Calculated properties

| formula | symmetry | case | functional | theoretical smallest direct gap [eV] | experimental value |
|---|---|---|---|---|---|
| AsKZn | P6_3/mmc | - | LDA | 0.571 | - |
| Cd2ZnS2Se | P3m1 | +2.25% biaxial strain in the (0001) plane, other dimensions held | HSE06@PBE | 1.567 | - |
| h-BN | P6_3/mmc | under biaxial strain of +1.5% in the (0001) plane | HSE06@PBE | 4.687 | BN (hexagonal (layered), P63/mmc): smallest direct gap = 6.42 eV (film, 300 K, photocurrent excitation spectroscopy) |
| As2Ga5P3 | R3m | ε_biax = -2.25% in the (0001) plane, all other strains zero | r2SCAN | 1.518 | GaP0.6As0.4 (alloy, F-43m): smallest direct gap = 2.16 eV (polycrystal, 1e+17 carriers per cm³, 300 K, electroreflectance) |
| AsO6PbSb | P312 | under biaxial strain of +1% in the (0001) plane | PBE | 2.225 | - |
| O5WZr | Pm | ε_biax = -4.5% in the (100) plane, all other strains zero | PBEsol | 2.563 | - |
| rutile (O2Ti) | - | +4.5% uniaxial deformation along [110] | HSE06 | 3.354 | unstrained O2Ti (rutile, P42/mnm): smallest direct gap = 3.2 eV |
| Na2NbO6Ta | Amm2 | +2.4% uniaxial deformation along [010] | HSE06@PBE | 4.519 | - |
| Ge2HfSn | R3m | - | LAK | 0.880 | - |
| GaIn3Te4 | I422 | under biaxial strain of -3% in the (110) plane | HSEsol | 0.308 | - |
| Al4SSe2Te | - | free-standing 2D crystal, in-plane εxx = εyy = +1.5% | HSE06@PBE | 2.427 | - |
| BaSrHfZrO6 | Pmmm | - | HSE06 | 4.965 | - |